DFT results

[PET-MAD-S 1.6 (machine-learned potential)] wurtzite SZn, +2.4% uniaxial strain along [11-20], other dimensions held: strain energy = 4.107 meV/atom, uniaxial stress (tension positive) = 2.775 GPa
[PET-OMat-S (machine-learned potential)] TiNbMoCu5 [P4/mmm]: shear modulus (VRH average) = 48.61 GPa, Young's modulus (Voigt–Reuss–Hill average) = 132.0 GPa, elastic constant C11 = 195.1 GPa, elastic constant C12 = 141.0 GPa, elastic constant C13 = 139.1 GPa, elastic constant C33 = 168.2 GPa
[sX-LDA] pyrophyllite dehydroxylate (Al2O11Si4): calculated minimum direct energy gap = 5.787 eV
[PBEsol] Ge2NP3 [P21, monoclinic]: mean N NN distance = 1.700 angstrom, mean P NN distance = 2.008 angstrom
[HSE06] BiPSc2 [P63/mmc, hexagonal], +1.5% biaxial strain in the (11-20) plane, other dimensions held (remark: without LO-TO splitting): ω_max(Γ) = 283 1/cm
[PBEsol] Ag2BGaS4 [I-4, tetragonal] (remark: without LO-TO splitting): ω_max(Γ) = 612 1/cm
[DD-r2SCANH] Al2As2GaP [I-4m2, tetragonal], -1% uniaxial strain along [001]: calculated minimum direct energy gap = 2.259 eV
[HSE06+D3(BJ)] MgAcSnBr [R-3m]: CBM effective mass = 0.44 m₀
[BEEF-vdW] Sr4Cl3FAt4 [I-42m]: atomic volume = 34 A^3/atom
[r2SCAN] La2GaAl2Ge [P-6m2], +1% biaxial strain in the (0001) plane: density of states within about 0.2 eV of the Fermi energy = 0.406 states/eV per atom, strain energy = 2.544 meV/atom, mean in-plane stress (negative in compression) = 1.715 GPa
[MACE-MPA-0 (machine-learned potential)] BaZnS2O8 [R-3]: shear modulus (VRH average) = 29.66 GPa, Young's modulus (Voigt–Reuss–Hill average) = 75.09 GPa, elastic constant C11 = 108.5 GPa, elastic constant C12 = 36.37 GPa, elastic constant C13 = 33.53 GPa, elastic constant C33 = 69.22 GPa
[r2SCAN+rVV10] C2GeSi [P-6m2, hexagonal], -1% uniaxial strain along [11-20]: calculated minimum direct energy gap = 1.885 eV
[r2SCAN+D3(BJ)-ATM] ZnSiO3 [R3c] (remark: without LO-TO splitting): ω_max(Γ) = 849 1/cm
[r2SCAN] Pt2ScSn [I4/mmm, tetragonal]: atomic volume = 18 A^3/atom; vs measured: Pt2ScSn (Fm-3m): volume 17.28 Å³/atom (diffraction)
[PBEsol] MoSi2V [Pmm2, orthorhombic] (remark: without LO-TO splitting): ω_max(Γ) = 445 1/cm
[r2SCAN] Al2As5Ga2In [Imm2, orthorhombic] (remark: without LO-TO splitting): ω_max(Γ) = 359 1/cm
[PET-OMAD-S (machine-learned potential)] Pt2Si2TiZr [P-4m2, tetragonal], -3% biaxial strain in the (001) plane (remark: without LO-TO splitting): ω_max(Γ) = 358 1/cm
[PBEsol] Ta5W [P4/mmm, tetragonal]: density of states within about 0.2 eV of the Fermi energy = 1.126 states/eV per atom
[PBEsol] TlV2 [I4/mmm, tetragonal]: formation energy per atom = 0.2 eV/atom
[rev-vdW-DF2] Ag2CsF6Rh [R-3, rhombohedral], +1.6% uniaxial strain along [11-20]: atomic volume = 18 A^3/atom
[LDA] W2Pt3 [I4/mmm], on the lattice of Cr2Pt3: density of states within about 0.2 eV of the Fermi energy = 0.705 states/eV per atom
[GFN1-xTB (tight binding)] B2NP [P3m1, trigonal]: calculated minimum direct energy gap = 1.177 eV
[LDA] PbSeSn4Te4 [I4mm, tetragonal], +2% biaxial strain in the (100) plane: strain energy = 5.369 meV/atom, mean in-plane stress (negative in compression) = 1.355 GPa
[SevenNet-l3i5 (machine-learned potential)] HRbS [Cmcm, orthorhombic], -2% biaxial strain in the (001) plane: atomic volume = 27 A^3/atom